Relaxed structures from a DFT study of Ag on Hf's site in HfZrO4 (Cmmm)

They can include metastable forms and reference structures, such as a clean host or a free molecule. Learned potentials proposed many of the starting structures, and made any amorphous part.

A periodic cell (AgHf11O48Zr12, charge -3), relaxed in r2SCAN with forces of up to 0.20 eV/Å left:
72
Lattice="6.855 -6.8707 0 -6.855 -6.8707 0 0 0 -9.7154" pbc="T T T"
Zr 0 -10.319 -8.088
O -3.437 -8.995 -8.093
O 3.438 -8.996 -8.093
O 0.001 -8.177 -8.09
Zr -3.454 -6.874 -8.118
Zr 3.454 -6.874 -8.116
O 0.001 -5.566 -8.089
O -3.438 -4.751 -8.093
O 3.44 -4.751 -8.093
Zr 0.001 -3.42 -8.088
O 0 -12.256 -7.809
O 0.002 -1.485 -7.815
O -1.367 -10.205 -6.45
O 1.369 -10.206 -6.45
O -4.751 -6.872 -6.468
O -2.074 -6.873 -6.462
Hf 0.001 -6.871 -6.475
O 2.075 -6.873 -6.462
O 4.754 -6.873 -6.468
O -1.367 -3.538 -6.45
Hf -3.427 -3.438 -6.472
Hf 3.428 -3.438 -6.473
Hf 0.001 -0.003 -6.501
O 1.369 -3.538 -6.45
O 0.001 -12.394 -4.858
Zr 0.001 -10.325 -4.858
O -3.481 -8.985 -4.858
O 3.482 -8.985 -4.858
O 0.001 -8.186 -4.858
Zr -3.418 -6.874 -4.859
Zr 3.419 -6.874 -4.858
O 0.001 -5.558 -4.858
O -3.48 -4.762 -4.858
O 3.482 -4.761 -4.858
Zr 0.001 -3.419 -4.858
O 0.001 -1.351 -4.858
O -1.367 -10.205 -3.266
O 1.369 -10.206 -3.266
O -2.074 -6.873 -3.254
O 2.075 -6.872 -3.255
O -1.367 -3.538 -3.266
O 1.369 -3.538 -3.265
O -4.751 -6.873 -3.247
Hf 0.001 -6.872 -3.241
O 4.753 -6.873 -3.249
Hf -3.426 -3.437 -3.244
Hf 3.428 -3.438 -3.244
Hf 0.001 -0.004 -3.215
O 0 -12.256 -1.908
O -0.001 -1.485 -1.901
Zr 0.001 -10.319 -1.629
O -3.437 -8.996 -1.623
O 3.438 -8.996 -1.624
O 0.001 -8.177 -1.626
Zr -3.453 -6.874 -1.598
Zr 3.456 -6.874 -1.599
O 0 -5.566 -1.627
O -3.437 -4.751 -1.623
O 3.44 -4.751 -1.623
Zr 0.001 -3.42 -1.628
Ag 0.001 -13.715 0
O -1.353 -10.287 -0.001
O 1.354 -10.288 -0.001
O -4.631 -6.875 0
O -2.05 -6.872 0
Hf 0.001 -6.87 0
O 2.052 -6.871 -0.001
O 4.631 -6.876 0
O -1.353 -3.457 0
O 1.354 -3.458 0
Hf -3.427 -3.438 0
Hf 3.428 -3.437 0

A periodic cell (AgHf11O48Zr12, charge -1), relaxed in r2SCAN with forces of up to 0.13 eV/Å left:
72
Lattice="6.855 -6.8707 0 -6.855 -6.8707 0 0 0 -9.7154" pbc="T T T"
Zr -0.005 -10.289 -8.092
O -3.44 -8.977 -8.117
O 3.421 -8.977 -8.116
O -0.004 -8.154 -8.104
Zr -3.465 -6.863 -8.104
Zr 3.447 -6.862 -8.1
O -0.004 -5.527 -8.108
O -3.447 -4.747 -8.092
O 3.434 -4.747 -8.092
Zr -0.005 -3.419 -8.127
O -0.001 -1.283 -8.145
O -0.016 -12.238 -7.79
Hf -0.009 -13.717 -6.496
Hf -3.426 -10.279 -6.484
Hf 3.413 -10.279 -6.485
O -4.773 -6.903 -6.475
O -2.092 -6.869 -6.493
Hf -0.009 -6.871 -6.483
O 2.076 -6.868 -6.491
O 4.757 -6.907 -6.474
O -1.351 -3.41 -6.506
O 1.339 -3.411 -6.505
O -1.37 -10.192 -6.449
O 1.357 -10.196 -6.449
O -0.006 -12.406 -4.869
Zr -0.007 -10.322 -4.863
O -0.007 -8.186 -4.855
Zr -3.427 -6.869 -4.866
Zr 3.41 -6.871 -4.864
O -0.004 -5.555 -4.878
O -3.457 -4.759 -4.891
O 3.442 -4.759 -4.891
Zr -0.007 -3.421 -4.872
O -0.007 -1.336 -4.862
O -3.457 -8.981 -4.842
O 3.443 -8.982 -4.842
O -4.771 -6.842 -3.255
O 4.759 -6.832 -3.259
O -1.371 -3.548 -3.287
O 1.356 -3.542 -3.282
O -1.352 -10.329 -3.23
O 1.339 -10.328 -3.229
O -2.09 -6.871 -3.241
Hf -0.004 -6.872 -3.249
O 2.078 -6.873 -3.238
Hf -3.426 -3.461 -3.248
Hf 3.414 -3.461 -3.248
Hf -0.004 -0.026 -3.239
O -0.022 -1.502 -1.938
O 0 -12.455 -1.591
Zr -0.006 -10.322 -1.609
O -3.445 -8.993 -1.64
O 3.436 -8.993 -1.64
O -0.007 -8.212 -1.625
Zr -3.456 -6.878 -1.63
Zr 3.457 -6.878 -1.628
O -0.011 -5.587 -1.629
O -3.436 -4.764 -1.617
O 3.427 -4.764 -1.617
Zr -0.009 -3.451 -1.645
O -1.356 -10.293 -0.002
O 1.343 -10.296 -0.003
Hf 3.422 -10.306 -0.009
O -4.785 -6.869 -0.012
O -2.103 -6.871 -0.006
Hf -0.004 -6.869 -0.009
O 2.091 -6.868 -0.01
O 4.772 -6.871 -0.002
Ag 6.851 -6.87 -0.011
O -1.357 -3.447 -0.013
O 1.343 -3.447 -0.019
Hf 3.421 -3.435 -0.009

A periodic cell (AgHf11O48Zr12, charge -1, atomic moments summing to 1.9 μB), relaxed in r2SCAN:
72
Lattice="6.855 -6.8707 0 -6.855 -6.8707 0 0 0 -9.7154" pbc="T T T"
Zr 0.005 -10.319 -8.099
O -3.423 -8.997 -8.093
O 3.433 -8.997 -8.094
O 0.006 -8.196 -8.095
Zr -3.442 -6.88 -8.101
Zr 3.453 -6.88 -8.101
O 0.005 -5.564 -8.095
O -3.422 -4.763 -8.093
O 3.434 -4.763 -8.093
Zr 0.005 -3.442 -8.098
O 0.001 -12.372 -7.996
O 0.006 -1.388 -7.996
O -1.346 -10.291 -6.471
O 1.356 -10.291 -6.471
O -4.76 -6.88 -6.469
O -2.074 -6.881 -6.476
Hf 0.005 -6.88 -6.476
O 2.084 -6.88 -6.476
O 4.771 -6.882 -6.469
O -1.346 -3.468 -6.471
O 1.356 -3.47 -6.471
Hf -3.423 -3.445 -6.476
Hf 3.432 -3.445 -6.476
Hf 0.005 -0.01 -6.488
O 0.005 -12.416 -4.857
Zr 0.005 -10.324 -4.857
O -3.435 -8.993 -4.858
O 3.444 -8.993 -4.857
O 0.005 -8.201 -4.858
Zr -3.412 -6.88 -4.857
Zr 3.423 -6.881 -4.857
O 0.004 -5.559 -4.858
O -3.433 -4.768 -4.858
O 3.445 -4.768 -4.857
Zr 0.005 -3.437 -4.857
O 0.005 -1.344 -4.857
O -1.346 -10.29 -3.244
O 1.357 -10.292 -3.244
O -4.761 -6.88 -3.247
O -2.074 -6.881 -3.238
Hf 0.005 -6.881 -3.239
O 2.084 -6.88 -3.239
O 4.771 -6.882 -3.245
O -1.346 -3.469 -3.244
O 1.357 -3.47 -3.245
Hf -3.422 -3.445 -3.239
Hf 3.433 -3.445 -3.239
Hf 0.005 -0.01 -3.227
O 0.006 -12.372 -1.719
O 0.01 -1.389 -1.718
Zr 0.006 -10.319 -1.617
O -3.424 -8.997 -1.621
O 3.432 -8.997 -1.622
O 0.006 -8.196 -1.62
Zr -3.443 -6.88 -1.615
Zr 3.451 -6.881 -1.614
O 0.005 -5.564 -1.621
O -3.422 -4.763 -1.622
O 3.433 -4.763 -1.622
Zr 0.006 -3.442 -1.617
O -1.343 -10.304 0
O 1.354 -10.306 0.001
O -4.722 -6.879 0.001
O -2.074 -6.881 0
Hf 0.005 -6.879 0
O 2.085 -6.879 0.001
O 4.732 -6.881 -0.001
O -1.343 -3.454 0
O 1.354 -3.458 0.001
Hf -3.422 -3.445 0
Hf 3.433 -3.445 0
Ag 0.005 -0.009 0

A periodic cell (AgHf11O48Zr12, charge +1), relaxed in r2SCAN with forces of up to 0.10 eV/Å left:
72
Lattice="6.855 -6.8707 0 -6.855 -6.8707 0 0 0 -9.7154" pbc="T T T"
O -4.814 -6.89 -9.714
O 2.113 -6.881 -9.714
O 1.349 -3.445 -9.714
O 0.007 -12.451 -8.131
Zr 0.005 -10.293 -8.109
O -3.411 -8.992 -8.093
O 3.428 -8.991 -8.095
O 0.005 -8.2 -8.097
Zr -3.43 -6.88 -8.077
Zr 3.447 -6.881 -8.078
O 0.005 -5.559 -8.098
O -3.418 -4.769 -8.094
O 3.425 -4.77 -8.096
Zr 0.004 -3.464 -8.111
O -0.014 -1.308 -8.128
O -1.335 -10.352 -6.484
O 1.344 -10.349 -6.484
O -4.774 -6.883 -6.469
O -2.076 -6.881 -6.486
Hf 0.006 -6.88 -6.47
O 2.087 -6.882 -6.488
O 4.783 -6.875 -6.465
Hf -3.424 -3.445 -6.479
O -1.335 -3.41 -6.484
O 1.345 -3.413 -6.486
Hf 3.432 -3.446 -6.48
Hf 0.006 -0.007 -6.471
O 0.007 -12.437 -4.856
Zr 0.005 -10.325 -4.857
O -3.401 -8.993 -4.859
O 3.411 -8.992 -4.857
O 0.005 -8.205 -4.858
Zr -3.417 -6.882 -4.857
Zr 3.425 -6.881 -4.857
O 0.006 -5.554 -4.858
O -3.401 -4.77 -4.858
O 3.409 -4.77 -4.856
Zr 0.007 -3.435 -4.858
O 0.007 -1.323 -4.858
O -1.335 -10.349 -3.231
O 1.346 -10.349 -3.231
O -4.773 -6.885 -3.249
O -2.077 -6.88 -3.228
Hf 0.005 -6.88 -3.245
O 2.086 -6.881 -3.228
O 4.783 -6.878 -3.247
Hf -3.421 -3.445 -3.236
O -1.334 -3.41 -3.231
O 1.346 -3.409 -3.23
Hf 3.434 -3.444 -3.236
Hf 0.004 -0.01 -3.245
O 0.019 -12.451 -1.587
Zr 0.006 -10.293 -1.606
O -3.411 -8.992 -1.621
O 3.426 -8.992 -1.621
O 0.004 -8.2 -1.618
Zr -3.434 -6.88 -1.638
Zr 3.443 -6.881 -1.638
O 0.006 -5.559 -1.617
O -3.419 -4.769 -1.621
O 3.423 -4.77 -1.62
Zr 0.004 -3.464 -1.604
O 0.004 -1.307 -1.581
O -1.339 -10.314 -0.001
O 1.349 -10.306 0.001
O -2.1 -6.88 -0.001
Hf 0.007 -6.878 0
O 4.827 -6.876 -0.003
O -1.341 -3.456 -0.001
Hf -3.424 -3.445 0
Hf 3.433 -3.445 0
Ag 0.009 -0.01 -0.001

A periodic cell (AgHf11O48Zr12, charge -2, atomic moments summing to 1 μB), relaxed in r2SCAN with forces of up to 0.20 eV/Å left:
72
Lattice="6.855 -6.8707 0 -6.855 -6.8707 0 0 0 -9.7154" pbc="T T T"
Zr 0.006 -10.304 -8.09
O -3.43 -8.989 -8.103
O 3.443 -8.988 -8.103
O 0.007 -8.166 -8.094
Zr -3.451 -6.871 -8.108
Zr 3.466 -6.872 -8.109
O 0.006 -5.549 -8.099
O -3.434 -4.753 -8.092
O 3.447 -4.753 -8.091
Zr 0.008 -3.41 -8.105
O 0.009 -1.381 -7.994
O 0.008 -12.246 -7.796
Hf -3.416 -10.298 -6.478
Hf 3.431 -10.297 -6.478
O -1.358 -10.204 -6.451
Hf -6.849 -6.866 -6.497
O -4.752 -6.891 -6.467
O -2.074 -6.873 -6.48
Hf 0.008 -6.867 -6.482
O 2.088 -6.871 -6.479
O 4.766 -6.891 -6.469
O -1.347 -3.472 -6.476
O 1.362 -3.472 -6.475
O 1.374 -10.205 -6.449
O 0.007 -12.403 -4.858
Zr 0.007 -10.322 -4.861
O 0.007 -8.189 -4.858
Zr -3.407 -6.876 -4.859
Zr 3.422 -6.875 -4.86
O 0.007 -5.56 -4.864
O -3.453 -4.763 -4.873
O 3.468 -4.763 -4.873
Zr 0.008 -3.427 -4.859
O 0.007 -1.347 -4.863
O -3.454 -8.987 -4.848
O 3.468 -8.986 -4.848
O -4.752 -6.86 -3.251
O 4.766 -6.858 -3.252
O -1.359 -3.545 -3.271
O 1.373 -3.545 -3.271
O -1.348 -10.277 -3.245
O 1.362 -10.276 -3.245
O -2.074 -6.879 -3.241
Hf 0.008 -6.883 -3.239
O 2.088 -6.877 -3.241
Hf -3.416 -3.452 -3.243
Hf 3.432 -3.453 -3.243
Hf 0.007 -0.01 -3.224
O 0.005 -1.503 -1.925
O 0.007 -12.366 -1.73
Zr 0.008 -10.34 -1.615
O -3.434 -8.997 -1.629
O 3.448 -8.996 -1.63
O 0.006 -8.2 -1.622
Zr -3.45 -6.88 -1.612
Zr 3.466 -6.879 -1.611
O 0.004 -5.584 -1.627
O -3.429 -4.761 -1.618
O 3.443 -4.761 -1.618
Zr 0.006 -3.445 -1.632
Hf -3.42 -10.311 -0.003
O -1.345 -10.295 0
O 1.359 -10.294 -0.002
O -4.715 -6.875 -0.004
O -2.072 -6.876 -0.002
Hf 0.008 -6.874 -0.003
O 2.087 -6.874 -0.003
O 4.726 -6.875 -0.001
O -1.345 -3.454 -0.005
O 1.359 -3.455 -0.005
Hf -3.421 -3.439 -0.003
Ag 0.002 -0.005 -0.004

A periodic cell (AgHf11O48Zr12, atomic moments summing to 0.9 μB), relaxed in r2SCAN:
72
Lattice="6.855 -6.8707 0 -6.855 -6.8707 0 0 0 -9.7154" pbc="T T T"
Zr -0.006 -10.295 -8.098
O -3.431 -8.985 -8.105
O 3.419 -8.984 -8.106
O -0.007 -8.178 -8.102
Zr -3.455 -6.871 -8.094
Zr 3.444 -6.871 -8.093
O -0.006 -5.541 -8.104
O -3.435 -4.757 -8.094
O 3.423 -4.758 -8.094
Zr -0.007 -3.438 -8.124
O -0.008 -1.291 -8.147
O -0.014 -12.352 -7.976
Hf -3.431 -10.298 -6.483
O -1.355 -10.279 -6.468
O 1.343 -10.278 -6.469
Hf 3.418 -10.297 -6.484
O -4.778 -6.896 -6.472
O -2.089 -6.874 -6.491
Hf -0.007 -6.875 -6.48
O 2.076 -6.873 -6.491
O 4.765 -6.897 -6.469
Hf 6.849 -6.867 -6.484
O -1.347 -3.406 -6.497
O 1.335 -3.408 -6.497
O -0.005 -12.421 -4.874
Zr -0.005 -10.319 -4.858
O -3.431 -8.987 -4.851
O -0.007 -8.195 -4.857
Zr -3.425 -6.874 -4.862
Zr 3.412 -6.875 -4.861
O -0.005 -5.554 -4.868
O -3.429 -4.763 -4.875
O 3.418 -4.763 -4.874
Zr -0.007 -3.428 -4.868
O 3.418 -8.987 -4.85
O -0.006 -1.329 -4.85
O -4.778 -6.854 -3.256
O 4.766 -6.855 -3.254
O -1.355 -3.471 -3.256
O 1.343 -3.47 -3.257
O -1.348 -10.34 -3.23
O 1.336 -10.342 -3.229
O -2.089 -6.875 -3.233
Hf -0.006 -6.872 -3.246
O 2.076 -6.876 -3.234
Hf -3.431 -3.453 -3.242
Hf 3.419 -3.452 -3.242
Hf -0.006 -0.009 -3.238
O 0.001 -1.397 -1.747
O -0.005 -12.452 -1.585
Zr -0.006 -10.306 -1.606
O -3.435 -8.992 -1.632
O 3.423 -8.992 -1.632
O -0.006 -8.205 -1.622
Zr -3.456 -6.879 -1.632
Zr 3.442 -6.878 -1.631
O -0.006 -5.57 -1.622
O -3.43 -4.765 -1.619
O 3.417 -4.765 -1.62
Zr -0.006 -3.453 -1.627
O -1.352 -10.299 -0.001
O 1.34 -10.301 0.001
Hf 3.42 -10.31 -0.005
O -4.8 -6.875 -0.003
O -2.106 -6.874 -0.006
Hf -0.006 -6.874 -0.005
O 2.094 -6.874 -0.004
O 4.787 -6.875 -0.005
Ag 6.849 -6.875 -0.007
O -1.354 -3.447 -0.011
O 1.341 -3.448 -0.01
Hf 3.422 -3.439 -0.005

A periodic cell (AgHf23O96Zr24, charge -3), relaxed in r2SCAN:
144
Lattice="-13.71 0 0 -6.855 -6.8707 9.7154 -6.855 6.8707 9.7154" pbc="T T T"
O -11.492 -0.001 0
O -8.903 0 0
Hf -6.855 0.001 0
O -4.806 0.001 0
Zr -10.31 0 1.595
Zr -3.4 0 1.595
Hf -13.71 0 3.219
Hf -6.855 0 3.246
O -15.809 -0.001 3.258
O -11.611 0 3.258
O -8.926 0 3.254
O -4.784 0.001 3.254
O -17.111 -2.112 4.847
O -10.31 -2.112 4.847
O -6.855 -1.318 4.846
Zr -10.277 0 4.84
Zr -3.433 0 4.84
O -6.855 1.319 4.846
O -17.11 2.113 4.847
O -10.309 2.113 4.847
Zr -13.71 -3.429 4.85
Zr -6.855 -3.441 4.865
O -13.71 -1.339 4.921
O -13.71 1.34 4.921
Zr -13.71 3.43 4.85
Zr -6.855 3.442 4.865
O -8.22 -3.338 6.444
O -5.49 -3.339 6.445
O -8.22 3.341 6.444
O -5.49 3.34 6.445
Hf -17.144 -3.424 6.475
O -15.058 -3.444 6.484
O -12.362 -3.445 6.485
Hf -10.276 -3.424 6.475
O -15.796 0 6.486
Hf -13.71 0.001 6.477
O -11.624 0.001 6.486
O -8.939 0 6.479
Hf -6.855 0.001 6.483
O -4.771 0.001 6.478
Hf -17.144 3.425 6.475
O -15.058 3.446 6.485
O -12.361 3.445 6.485
Hf -10.276 3.425 6.475
O -6.856 -5.386 7.79
O -6.855 5.39 7.794
O -13.71 -5.543 8.096
O -17.14 -4.746 8.084
O -10.279 -4.746 8.084
Zr -6.855 -3.45 8.094
Zr -13.71 -3.442 8.092
O -17.127 -2.109 8.106
O -10.293 -2.109 8.106
O -13.71 -1.329 8.112
O -6.855 -1.301 8.091
Zr -17.14 0 8.091
Zr -10.28 0 8.091
O -13.71 1.33 8.111
O -6.855 1.303 8.091
O -17.127 2.109 8.106
O -10.293 2.109 8.106
Zr -13.71 3.443 8.092
Zr -6.855 3.454 8.094
O -17.14 4.746 8.084
O -10.28 4.746 8.084
O -13.71 5.545 8.096
Ag -6.855 -6.855 9.715
O -19.213 -3.427 9.716
Hf -17.145 -3.449 9.716
O -15.058 -3.446 9.715
O -12.362 -3.446 9.716
Hf -10.275 -3.449 9.716
O -8.207 -3.427 9.715
O -18.479 0.001 9.716
O -15.792 0 9.715
Hf -13.71 0 9.715
O -11.628 0.001 9.716
O -8.941 0.001 9.715
Hf -6.855 0.002 9.715
O -19.213 3.428 9.716
Hf -17.145 3.449 9.715
O -15.058 3.447 9.715
O -12.362 3.446 9.716
Hf -10.275 3.449 9.715
O -8.207 3.428 9.715
O -9.073 6.869 9.716
O -13.71 -5.544 11.335
O -17.141 -4.746 11.347
O -10.279 -4.746 11.347
Zr -20.565 -3.45 11.337
Zr -13.71 -3.442 11.339
O -17.127 -2.109 11.325
O -10.293 -2.109 11.325
O -20.565 -1.301 11.34
O -13.71 -1.329 11.319
Zr -17.139 0 11.34
Zr -10.28 0 11.34
O -20.565 1.303 11.34
O -13.71 1.33 11.319
O -17.127 2.109 11.325
O -10.293 2.109 11.325
Zr -13.71 3.443 11.339
Zr -20.565 3.454 11.337
O -17.14 4.746 11.347
O -10.28 4.746 11.347
O -13.71 5.544 11.334
O -20.566 -5.386 11.642
O -20.564 5.39 11.636
O -15.058 -3.444 12.946
O -12.361 -3.445 12.946
Hf -20.565 0.001 12.948
O -15.795 0 12.945
O -11.624 0.001 12.945
O -15.058 3.446 12.946
O -12.362 3.445 12.947
Hf -17.144 -3.424 12.956
Hf -10.276 -3.424 12.956
O -21.93 -3.337 12.987
O -19.2 -3.338 12.986
O -22.648 0 12.953
O -18.481 0.001 12.952
Hf -13.71 0.001 12.953
O -21.93 3.342 12.986
O -19.2 3.341 12.986
Hf -17.144 3.425 12.956
Hf -10.276 3.425 12.956
O -13.71 -1.339 14.51
O -13.71 1.34 14.509
O -17.11 -2.112 14.584
O -10.31 -2.112 14.584
O -20.565 -1.318 14.585
Zr -23.987 0 14.591
Zr -17.143 0 14.591
O -20.565 1.32 14.585
O -17.11 2.113 14.584
O -10.309 2.113 14.584
O -22.636 0 16.177
Hf -20.565 0 16.185
O -18.494 0.001 16.177
O -15.808 0 16.173
Hf -13.71 0 16.212
O -11.611 0.001 16.173
Zr -24.02 0 17.836
Zr -17.109 0 17.836

A periodic cell (AgHf23O96Zr24, charge -1, atomic moments summing to 1.9 μB), relaxed in r2SCAN:
144
Lattice="-13.71 0 0 -6.855 -6.8707 9.7154 -6.855 6.8707 9.7154" pbc="T T T"
O -11.58 0.001 0
O -8.931 0 0
Hf -6.855 0 0
O -4.779 0 0
O -2.13 -0.001 -0.001
Ag 0 0 0
Zr -10.3 0 1.613
Zr -3.409 0 1.613
Hf -13.71 0 3.225
O -8.932 0 3.244
Hf -6.855 0 3.241
O -4.778 0 3.243
O -15.799 -0.001 3.251
O -11.621 0.001 3.25
Zr -13.71 -3.433 4.858
O -10.286 -2.113 4.854
O -3.425 -2.113 4.854
O -13.71 -1.329 4.877
O -6.855 -1.322 4.856
Zr -10.277 0 4.854
Zr -3.433 0 4.855
O -13.71 1.329 4.877
O -6.855 1.322 4.857
O -10.286 2.113 4.854
O -3.424 2.113 4.854
Zr -13.71 3.433 4.858
Hf -17.139 -3.432 6.476
O -15.057 -3.436 6.48
O -12.363 -3.437 6.48
Hf -10.281 -3.432 6.476
O -8.205 -3.412 6.466
O -5.505 -3.413 6.466
O -15.793 0 6.478
Hf -13.71 0 6.475
O -11.627 0 6.478
O -8.936 0 6.481
Hf -6.855 0 6.48
O -4.774 0 6.48
Hf -17.139 3.432 6.476
O -15.057 3.437 6.48
O -12.363 3.437 6.48
Hf -10.281 3.432 6.476
O -8.206 3.413 6.466
O -5.504 3.412 6.466
O -6.855 -5.495 7.994
O -6.853 5.494 7.994
O -13.71 -5.547 8.096
O -17.134 -4.751 8.091
O -10.286 -4.751 8.091
Zr -13.71 -3.436 8.095
Zr -6.855 -3.442 8.099
O -17.134 -2.111 8.098
O -10.286 -2.111 8.098
O -13.71 -1.324 8.1
O -6.855 -1.314 8.095
Zr -17.136 0 8.095
Zr -10.284 0 8.095
O -13.71 1.324 8.1
O -6.855 1.314 8.095
O -17.134 2.111 8.098
O -10.286 2.111 8.098
Zr -13.71 3.436 8.096
Zr -6.855 3.442 8.099
O -17.135 4.751 8.091
O -10.287 4.751 8.091
O -13.71 5.547 8.096
O -19.216 -3.428 9.716
Hf -17.14 -3.441 9.715
O -15.056 -3.436 9.715
O -12.364 -3.437 9.716
Hf -10.28 -3.441 9.715
O -8.204 -3.426 9.715
O -18.481 0 9.715
O -15.79 0 9.715
Hf -13.71 0 9.715
O -11.63 0 9.715
O -8.939 0 9.715
Hf -6.855 0 9.715
O -19.216 3.426 9.716
Hf -17.14 3.441 9.715
O -15.056 3.437 9.715
O -12.364 3.436 9.716
Hf -10.28 3.441 9.715
O -8.204 3.428 9.715
O -13.71 -5.547 11.335
O -17.133 -4.751 11.34
O -10.286 -4.751 11.34
Zr -20.565 -3.441 11.332
Zr -13.71 -3.436 11.335
O -17.134 -2.111 11.333
O -10.286 -2.111 11.333
O -20.565 -1.314 11.336
O -13.71 -1.324 11.331
Zr -17.136 0 11.336
Zr -10.284 0 11.336
O -20.565 1.315 11.336
O -13.71 1.324 11.331
O -17.134 2.111 11.333
O -10.286 2.111 11.333
Zr -20.565 3.442 11.332
Zr -13.71 3.436 11.335
O -17.134 4.751 11.34
O -10.286 4.751 11.34
O -13.71 5.547 11.335
O -20.567 -5.494 11.437
O -20.565 5.495 11.436
O -21.916 -3.412 12.964
O -19.214 -3.413 12.964
Hf -17.139 -3.432 12.954
O -15.057 -3.436 12.951
O -12.363 -3.437 12.951
Hf -10.281 -3.432 12.954
O -22.646 0 12.95
Hf -20.565 0 12.951
O -18.484 0 12.95
O -15.793 0 12.953
Hf -13.71 0 12.955
O -11.627 0 12.953
O -21.915 3.413 12.964
O -19.214 3.412 12.964
Hf -17.139 3.432 12.955
O -15.057 3.437 12.951
O -12.363 3.437 12.951
Hf -10.281 3.432 12.954
Zr -13.71 -3.433 14.573
O -17.134 -2.113 14.576
O -10.286 -2.113 14.576
O -20.565 -1.322 14.574
O -13.71 -1.329 14.554
Zr -23.987 0 14.576
Zr -17.143 0 14.576
O -20.565 1.322 14.574
O -13.71 1.329 14.554
O -17.134 2.113 14.576
O -10.285 2.113 14.576
Zr -13.71 3.433 14.573
O -22.642 0 16.188
Hf -20.565 0 16.19
O -18.488 0 16.187
O -15.799 -0.001 16.181
Hf -13.71 0 16.206
O -11.62 0 16.18
Zr -24.011 0 17.817
Zr -17.12 0 17.817

A periodic cell (AgHf23O96Zr24, charge +1), relaxed in r2SCAN:
144
Lattice="-13.71 0 0 -6.855 -6.8707 9.7154 -6.855 6.8707 9.7154" pbc="T T T"
O -8.97 0 -0.001
Hf -6.855 0 0
O -4.741 0 0.001
Ag -0.001 0 0
Zr -10.291 0 1.642
Zr -3.416 0 1.641
O -15.785 0.002 3.246
O -11.636 -0.001 3.244
O -8.942 0 3.234
Hf -6.855 0 3.231
O -4.767 0 3.232
Hf -13.71 0.001 3.255
O -13.71 -1.319 4.849
O -13.71 1.319 4.849
Zr -13.71 -3.433 4.853
Zr -6.855 -3.437 4.863
O -10.278 -2.112 4.861
O -3.434 -2.112 4.861
O -6.855 -1.323 4.855
Zr -17.139 0 4.869
Zr -10.283 0 4.869
O -6.855 1.324 4.856
O -10.278 2.112 4.862
O -3.435 2.113 4.862
Zr -6.855 3.438 4.863
O -8.196 -3.461 6.492
O -5.514 -3.461 6.492
Hf -17.134 -3.439 6.478
O -15.054 -3.434 6.472
O -12.367 -3.434 6.472
Hf -10.286 -3.439 6.478
O -15.791 0 6.479
Hf -13.71 0 6.482
O -11.629 0 6.479
O -8.934 0 6.479
Hf -6.855 0 6.464
O -4.777 0 6.479
Hf -17.134 3.439 6.478
O -15.053 3.435 6.472
O -12.367 3.435 6.472
Hf -10.286 3.439 6.478
O -8.197 3.462 6.492
O -5.514 3.463 6.492
O -13.71 -5.55 8.1
O -6.848 -5.572 8.131
O -17.136 -4.762 8.096
O -10.287 -4.762 8.096
Zr -13.71 -3.434 8.095
Zr -6.855 -3.409 8.111
O -17.138 -2.114 8.096
O -10.282 -2.114 8.097
O -13.71 -1.321 8.095
O -6.855 -1.323 8.095
Zr -17.137 0 8.1
Zr -10.283 0 8.101
O -13.71 1.322 8.095
O -6.855 1.324 8.095
O -17.139 2.115 8.097
O -10.283 2.115 8.096
Zr -13.71 3.434 8.095
Zr -6.856 3.41 8.112
O -17.134 4.763 8.096
O -10.286 4.763 8.096
O -13.71 5.551 8.1
O -6.856 5.572 8.13
O -8.88 -6.867 9.714
O -19.22 -3.422 9.716
Hf -17.132 -3.439 9.716
O -15.054 -3.435 9.715
O -12.366 -3.435 9.716
Hf -10.289 -3.44 9.715
O -8.2 -3.425 9.715
O -18.488 0 9.716
O -15.792 0 9.715
Hf -13.71 0 9.715
O -11.629 0 9.716
O -8.932 0 9.716
Hf -6.855 0.001 9.716
O -19.22 3.427 9.716
Hf -17.132 3.441 9.716
O -15.054 3.436 9.715
O -12.366 3.435 9.716
Hf -10.289 3.44 9.715
O -8.2 3.423 9.715
O -18.541 6.868 9.717
O -20.565 -5.571 11.301
O -13.711 -5.55 11.331
O -17.135 -4.762 11.335
O -10.286 -4.762 11.335
Zr -20.565 -3.409 11.319
Zr -13.71 -3.434 11.336
O -17.138 -2.114 11.335
O -10.282 -2.115 11.335
O -20.566 -1.323 11.336
O -13.71 -1.321 11.336
Zr -17.137 0 11.331
Zr -10.283 0 11.331
O -20.565 1.323 11.336
O -13.71 1.322 11.336
O -17.138 2.115 11.334
O -10.283 2.115 11.335
Zr -20.565 3.41 11.32
Zr -13.71 3.434 11.336
O -17.133 4.763 11.336
O -10.284 4.763 11.335
O -20.573 5.572 11.3
O -13.711 5.551 11.331
O -21.907 -3.462 12.939
O -19.224 -3.461 12.94
Hf -13.71 0 12.948
O -21.906 3.462 12.94
O -19.224 3.461 12.939
Hf -17.134 -3.439 12.953
O -15.054 -3.434 12.959
O -12.367 -3.434 12.959
Hf -10.286 -3.439 12.953
O -22.644 0 12.952
Hf -20.565 0.001 12.967
O -18.486 0.001 12.952
O -15.791 0 12.952
O -11.629 0 12.952
Hf -17.135 3.439 12.953
O -15.054 3.434 12.96
O -12.367 3.435 12.959
Hf -10.286 3.439 12.953
Zr -20.565 -3.437 14.568
O -23.986 -2.112 14.569
O -17.143 -2.112 14.569
O -20.566 -1.324 14.575
O -13.71 -1.319 14.582
Zr -17.138 0 14.562
Zr -10.282 0 14.562
O -20.566 1.324 14.576
O -13.71 1.319 14.582
O -23.987 2.113 14.569
O -17.143 2.112 14.57
O -22.653 0.001 16.199
Hf -20.565 0 16.2
O -18.478 0 16.197
O -15.784 0.001 16.187
Hf -13.711 0.001 16.175
O -11.636 -0.002 16.185
Zr -24.004 0 17.789
Zr -17.13 0 17.789
